Crystal; Space group; System; Method; Remark; Result; experiment
strontium gallate; Cc; -; GGA-PBEsol; -; volume 14.3 Å³ per atom; SrGa2O4 (P21/c): volume = 14.42 Å³/atom (diffraction)
B2 cobalt aluminide; Pm-3m; -; GGA-PBEsol; doubtful; mean Fermi velocity 2.905 10⁵ m/s; -
WMoO6; Amm2; at 6 GPa; HSE06@PBE; -; calculated smallest direct gap 2.914 eV; -
Bi1 F4 Rb1; R-3m; lattice fixed to that of KBiF4; GGA-PBEsol; -; lowest optical phonon at the zone centre (negative if imaginary) 49.00 cm⁻¹; -